Simulation summary

formula; symmetry; method; remark; cell volume per atom [Å^3/atom]; experimental value
α-quartz SiO2; P3221; DFT-PBEsol; -; 12.8; volume = 12.57 Å³/atom (diffraction)
silver gallium telluride (AgGaTe₂); I4̄2d, no. 122; SevenNet-l3i5 (machine-learned potential); -; 31.7; volume = 29.51 Å³/atom (diffraction)
orthorhombic CaTiO3; Pnma; SevenNet-l3i5 (machine-learned potential); -; 11.5; volume = 11.17 Å³/atom (diffraction)
In₃Ga₃As₂P₃Sb; Pm, no. 6; DFT-PBE; -; 26.1; -
HfVGe; I4/mmm, no. 139; DFT-PBE; -; 16.7; -
HfVO₄; Cmmm, no. 65; DFT-PBEsol; -; 11.0; -
Ga₅P₄Sb; Imm2, no. 44; GFN1-xTB (tight binding); -; 23.6; -
Bi₃SbS₂TeSe₃; Cm, no. 8; optB88-vdW; -; 29.8; -
sodium plumbite (Na₂PbO₂); P2₁2₁2₁, no. 19; MACE-MPA-0+D3(BJ) (machine-learned potential); -; 16.4; -
Cd2Zn2SeS3; Fmm2; PET-OMat-S (machine-learned potential); -; 23.9; -
silver (Ag); Fm3̄m, no. 225; DFT (LDA); -; 16.0; volume = 17.05 Å³/atom (293 K, diffraction)
monoclinic HfO2; P21/c; DFT (r2SCAN); -; 11.5; volume = 11.53 Å³/atom (diffraction)
CaCoNiAs2; I-4m2; PET-OMat-S (machine-learned potential); -; 16.6; -
InSbSTe₂; R3m, no. 160; PBE+D3(BJ); -; 27.6; -
Ge₃Si₃N₈; Pm, no. 6; PBEsol+D3; -; 11.5; -
Zr₂Ga; I4/mcm, no. 140; DFT (r2SCAN); -; 20.4; volume = 20.39 Å³/atom (diffraction)
CsRbPt₃S₄; Fmm2, no. 42; PET-MAD-S 1.6 (machine-learned potential); -; 26.7; -
Rb4SrMgZn2F12; I4/mmm; PET-MAD-S 1.6 (machine-learned potential); -; 15.3; -
zinc-blende CdTe; F-43m; Stillinger-Weber (force field); -; 34.4; volume = 34.01 Å³/atom (diffraction)
Ru4Co2CuNiAl4; C2/m; DFT (LDA); doubtful; 12.0; -
AlIn₄GaN₆; Cm, no. 8; DFT-PBEsol; -; 13.8; -
BiSbTe₃; R3̄m, no. 166; PET-OMat-S+D3(BJ) (machine-learned potential); -; 33.0; -
ZrPI; P3m1, no. 156; PBE+D3(BJ); -; 26.3; -
Pb₄S₂SeTe; R3m, no. 160; PET-OMAD-S (machine-learned potential); -; 28.2; -
WMoSe₂Te₂; Pmn2₁, no. 31; r2SCAN+D3(BJ); -; 23.3; -
ZrGeSi₄N₈; Pm, no. 6; DFT-PBE; -; 12.0; -
TiP-type hafnium phosphide; -; DFT-PBEsol; -; 17.5; -
HfZrO4; Pmmn; DFT-PBEsol; -; 10.9; -
LaYTe₆; Amm2, no. 38; PBE+D3(BJ); -; 29.9; -
germanium-I; -; PET-OMAD-S (machine-learned potential); -; 22.8; volume = 22.64 Å³/atom (298 K, diffraction)
TaNb₅W₆; Cm, no. 8; PET-OMat-S (machine-learned potential); -; 17.1; -
YPtSb; F-43m; DFT-PBE; -; 24.2; volume = 23.05 Å³/atom (diffraction)